Calculated properties

CoCaAs2O7 (space group P2_1/c, no. 14)
functional: r²SCAN+U
largest sphere-integrated spin magnetic moment: 2.58 μB
E(best non-AM order) − E(best AM order): -0.8 meV per magnetic atom

MnRbO2 (space group P-1, no. 2)
functional: r²SCAN+U
largest sphere-integrated spin magnetic moment: 3.24 μB

C4H4CuN4O6 (space group Pmna, no. 53)
functional: r²SCAN+rVV10
largest sphere-integrated spin magnetic moment: 0.64 μB
E(best non-AM order) − E(best AM order): -2.5 meV per magnetic atom

MoLaSr2O6 (space group P2_1/c, no. 14)
functional: r²SCAN+U
largest sphere-integrated spin magnetic moment: 0.53 μB
E(best non-AM order) − E(best AM order): -5.7 meV per magnetic atom

WFe3Pt12 (space group P4/mmm)
functional: DFT-r2SCAN
largest sphere-integrated spin magnetic moment: 3.60 μB

VYO3 (space group P6_3cm, no. 185)
functional: r²SCAN+U
largest sphere-integrated spin magnetic moment: 1.44 μB
mean spin-splitting energy over the uppermost 1 eV of the occupied bands: 0.023 eV
mean spin splitting ⟨ΔEs⟩ of the empty bands (lowest 1 eV): 0.019 eV
E(best non-AM order) − E(best AM order): 0.0 meV per magnetic atom
observed: VYO3 (Pnma): ordered moment = 1.72 μB (for V, at 10 K, by neutron diffraction, on a single crystal)

CoNiSi (space group Pnma)
functional: DFT-r2SCAN
largest sphere-integrated spin magnetic moment: 1.20 μB
E(best non-AM order) − E(best AM order): -91 meV per magnetic atom

OsSrO3 (space group C2/m, no. 12)
functional: DFT-r2SCAN
largest sphere-integrated spin magnetic moment: 0.48 μB

Rh3Co3W2 (space group Amm2, no. 38)
functional: DFT-r2SCAN
largest sphere-integrated spin magnetic moment: 1.48 μB

MnTlRb2Cl6 (space group P-1, no. 2)
functional: r²SCAN+U+rVV10
largest sphere-integrated spin magnetic moment: 4.31 μB

MnPd8Ge2 (space group C2/m)
functional: DFT-r2SCAN
largest sphere-integrated spin magnetic moment: 4.17 μB

In5Ti2 (space group P4/mbm, no. 127)
functional: DFT-r2SCAN
largest sphere-integrated spin magnetic moment: 0.81 μB
mean spin-splitting energy over the uppermost 1 eV of the occupied bands: 0.040 eV
mean spin splitting ⟨ΔEs⟩ of the empty bands (lowest 1 eV): 0.042 eV
largest transport spin polarization: 11 %
E(best non-AM order) − E(best AM order): 5.5 meV per magnetic atom

Zn2Ir2CoFeNb2 (space group P-4m2, no. 115)
functional: DFT-r2SCAN
largest sphere-integrated spin magnetic moment: 2.54 μB

AlV12Ge3 (space group Pmmm, no. 47)
functional: DFT-r2SCAN
largest sphere-integrated spin magnetic moment: 0.77 μB
E(best non-AM order) − E(best AM order): -2.4 meV per magnetic atom

Cs2NaMoBr6 (space group Fm-3m)
functional: r²SCAN+U+rVV10
largest sphere-integrated spin magnetic moment: 2.31 μB

FeCl3 (iron(III) chloride) (space group P312, no. 149)
functional: r²SCAN+U+rVV10
largest sphere-integrated spin magnetic moment: 4.06 μB
observed: FeCl3 (R-3): ordered moment = 4.3 μB (for Fe, 4.2 K)

MnBiSe2Br (space group C2/m, no. 12)
functional: r²SCAN+rVV10
largest sphere-integrated spin magnetic moment: 4.42 μB

C10H8MnO6 (space group C2/c, no. 15)
functional: r²SCAN+rVV10
largest sphere-integrated spin magnetic moment: 4.06 μB

CuSrF4 (space group I4_1/a, no. 88)
functional: r²SCAN+U
largest sphere-integrated spin magnetic moment: 0.80 μB

RhLi3O4 (space group C2/m, no. 12)
functional: DFT-r2SCAN
largest sphere-integrated spin magnetic moment: 0.86 μB

AlMnPt2 (space group P4/mmm, no. 123)
functional: DFT-r2SCAN
largest sphere-integrated spin magnetic moment: 4.10 μB

TaAm2LuO6 (space group P2_1/c, no. 14)
functional: DFT-r2SCAN
largest sphere-integrated spin magnetic moment: 6.11 μB
E(best non-AM order) − E(best AM order): -13 meV per magnetic atom

AlPd3Mn2 (space group P2/m, no. 10)
functional: DFT-r2SCAN
largest sphere-integrated spin magnetic moment: 4.09 μB

YMg2Co (space group Cmcm)
functional: DFT-r2SCAN
largest sphere-integrated spin magnetic moment: 1.50 μB